Simulation summary

[HISS] SrRhGa (space group P4/nmm), (001) in-plane biaxial strain of -1.5%: DOS near E_F (about ±0.2 eV) = 0.155 states/eV per atom, strain energy E_s = 5.079 meV atom⁻¹, average of the two in-plane principal stresses (tension taken as positive) = -2.119 GPa
[PBEsol+U] SnFCl (space group P4/nmm): average volume per atom = 18.8 Å³/atom; vs measured: SnFCl (Pnma): volume = 22.59 Å³/atom (diffraction)